At the GGA-PBEsol level, Bi2Se3 in P31c shows a cell volume per atom of 29 A^3/atom. Experiment gives Bi2Se3 (R-3m) a volume of 28.38 Å³/atom (diffraction). At the MACE-MPA-0+D3(BJ) (machine-learned potential) level, C4H6I2N2Zn in Cmcm (at 4 GPa) shows a cell volume per atom of 14 A^3/atom. Experimentally, C4H6I2N2Zn (Cmcm) at ambient pressure has a volume of 17.37 Å³/atom (220 K, diffraction). According to LDA, TiNBr in R3̄m, rhombohedral ((0001) in-plane biaxial strain of -0.75%) has a cell volume per atom of 15 A^3/atom. Measurements on unstrained TiNBr (Pmmn) find a volume of 18.26 Å³/atom (diffraction). At the LDA level, Pd₅MnSi in P4/mmm, tetragonal shows a cell volume per atom of 14 A^3/atom.